* TiCr$_2$Mn [F$\bar{4}$3m]: LAK V/N 12.6 A^3/atom
* Hf4GeSi [I422]: PBEsol V/N 18.5 A^3/atom
* In$_2$AlN$_3$ [P3m1], at 10 GPa: PBEsol V/N 13.0 A^3/atom
* In$_4$N$_2$PAs [P$\bar{4}$2m]: PET-MAD-S 1.6 (machine-learned potential) V/N 20.7 A^3/atom
* MgTi$_2$O$_5$ [Cmcm]: r2SCAN V/N 13.1 A^3/atom [experiment: volume = 11.37 Å³/atom (diffraction)]
* SbAlPAs [P$\bar{4}$m2]: rMS-RPBEl V/N 26.6 A^3/atom
* SnS2 [R-3m], +1.6% biaxial strain in the (0001) plane: rVV10 V/N 24.0 A^3/atom
* GdLaN$_2$ [R$\bar{3}$m]: PBEsol V/N 16.5 A^3/atom
* Zn$_3$Se$_2$Te [P3m1]: r2SCAN V/N 24.6 A^3/atom
* MgHg$_2$Se$_2$Te [Cm]: PET-OMat-S (machine-learned potential) V/N 31.5 A^3/atom
* Ta$_2$ZnAl [Amm2]: HSE06 V/N 16.3 A^3/atom
* MgZnCd$_5$Te$_7$ [Cm], at 3 GPa: PET-OMAD-S (machine-learned potential) V/N 31.1 A^3/atom
* Rh [R$\bar{3}$m]: r2SCAN+D3(BJ) V/N 13.6 A^3/atom [experiment: Rh (Fm-3m): volume = 13.75 Å³/atom (diffraction)]
* Ba$_2$Mn$_2$FeCoP$_4$ [C222], at 9 GPa: r2SCAN V/N 16.6 A^3/atom
* MgSnN$_2$ [I$\bar{4}$2d], -2% uniaxial strain along [100]: r2SCAN V/N 13.9 A^3/atom
* Y2SiS [C2/m]: r2SCAN V/N 23.2 A^3/atom
* CaScCu$_2$Al$_2$ [P$\bar{3}$m1]: SevenNet-0 (machine-learned potential) V/N 19.1 A^3/atom
* B2 AuMg, +2.25% biaxial strain in the (001) plane: PBEsol V/N 17.5 A^3/atom [experiment: unstrained AuMg (Pm-3m): volume = 17.48 Å³/atom (diffraction)]
* Rb$_2$TlAsO$_4$ [Imm2]: r2SCAN+D3(BJ)-ATM V/N 19.9 A^3/atom
* Ba$_2$Bi$_2$O$_5$ [Ima2]: HSE06 V/N 19.8 A^3/atom
* K3Ag3Sb2 [R-3m]: OFR2 V/N 29.8 A^3/atom
* D022 VNi3 [I4/mmm], +0.75% biaxial strain in the (001) plane: PET-OMAD-S (machine-learned potential) V/N 10.8 A^3/atom [experiment: unstrained VNi3 (I4/mmm): volume = 11.14 Å³/atom (diffraction)]
* MgZn$_3$S$_4$ [P$\bar{4}$3m]: LDA V/N 19.3 A^3/atom
* ScIn$_2$GaN$_4$ [Pmm2]: r2SCAN+D3(BJ)-ATM V/N 11.5 A^3/atom
* CdGeBr$_6$ [R$\bar{3}$]: r2SCAN V/N 28.3 A^3/atom
* Hf$_2$Ge [I4/mcm]: OFR2 V/N 18.8 A^3/atom
* MgCd$_5$S$_2$Te$_4$ [P3m1], at 6 GPa: r2SCAN+D3(BJ)-ATM V/N 28.0 A^3/atom
* CaZn3O4 [R-3m]: rigid-ion Morse (force field) V/N 10.1 A^3/atom
* alpha-Ge$_3$N$_4$, -2.4% uniaxial strain along [11-20]: r2SCAN V/N 12.3 A^3/atom
* RuPt$_2$NiAl$_4$ [Cmmm]: PET-OMat-S (machine-learned potential) V/N 13.7 A^3/atom
* Ga$_2$AlN$_2$P [Imm2], +1.5% biaxial strain in the (100) plane: WC V/N 14.3 A^3/atom
* BiSbTe$_5$ [Cm]: vdW-DF3-opt1 V/N 34.9 A^3/atom